Calculated properties

At the r2SCAN+rVV10 level, BiZn2O6As (Pnma, orthorhombic) shows a bulk modulus K of 113 GPa.
At the Boltzmann equation in the hybrid HSE06 level, CuScTe2 (R3m) shows a coherence fraction κC/κL at 300 K (HSE06, BTE) of 1.90 %, an anisotropy factor κ_lat(max)/κ_lat(min) at T = 300 K from the BTE with the HSE06 hybrid functional of 1.34, a smallest eigenvalue of κ_lat (HSE06, phonon BTE, T = 300 K) of 3.02 W m-1 K-1, a mean frequency-normalised phonon linewidth at 300 K from HSE06 Boltzmann transport of 2.72 % and an orientation-averaged phonon thermal conductivity at 300 K calculated with the HSE06 hybrid functional of 3.7 W m-1 K-1.
At the r2SCAN+rVV10 level, the (101) surface of YZnAsO (P4/nmm) shows a γ_surf of 1.14 J m-2.
According to r2SCAN+rVV10, quasi-harmonic to first order, chalcopyrite AlAgTe2 has a mean linear thermal expansion coefficient at 300 K from r2SCAN of 6.6 ×10⁻⁶ K⁻¹, an average linear thermal expansion coefficient from 300 to 1000 K calculated with r2SCAN of 7.1 ×10⁻⁶ K⁻¹, an average Grüneisen parameter at 300 K (r2SCAN) of 0.76, an isochoric temperature derivative of pressure at 300 K from r2SCAN of 0.98 MPa/K, a coefficient of thermal expansion αa in the a direction at 300 K calculated with r2SCAN of 10.9 ×10⁻⁶ K⁻¹ and a linear thermal expansion coefficient along the b axis at 300 K (r2SCAN) of 10.9 ×10⁻⁶ K⁻¹.
At the HSE06 level, HgNa2O2 (I4/mmm, tetragonal) shows a theoretical band gap of 2.90 eV.
At the r²SCAN level, Fe4ZrP2 (P42/mnm, tetragonal) shows a total magnetic moment per atom of 1.34 μB per atom.
According to r²SCAN, BiLa3O7 (Cmcm, orthorhombic) has a r2SCAN Boltzmann-transport lattice thermal conductivity κl along the best-conducting direction at 300 K of 4.30 W m-1 K-1.
At the r²SCAN level, the (01-15) surface of CuPt-ordered Ga2AsP (R3m) (remark: may be polar) shows a γ_surf of 1.05 J m-2.
According to r²SCAN, Al2NbHf3C2 (P3m1, trigonal) has a calculated density of 9.19 g/cm3, an E_hull (compound itself excluded from the hull) of 59 meV/atom, an atomization energy per atom of 6.75 eV per atom and a DOS at the Fermi level of 0.30 per eV per atom.
In experiments on MgNb2O6 (Pbcn), the optical gap is 4.2 eV (single crystal, 15 K, optical absorption edge). According to HSE06, MgNb2O6 (Pbcn) has a theoretical min. direct gap of 5.20 eV.
According to r2SCAN+rVV10, Sc4TeS2 (R-3m, rhombohedral) has a shear modulus of 45 GPa and a Young modulus of 114 GPa.
According to r2SCAN+rVV10, GdSbTe3 (Pnma) (temperature: 300) has a proportion of heat-carrying phonon scattering due to four-phonon interactions in an r2SCAN BTE calculation at 300 K of 7.0 % and a κ-weighted median phonon MFP (r2SCAN, BTE, 300 K) of 14.8 nm.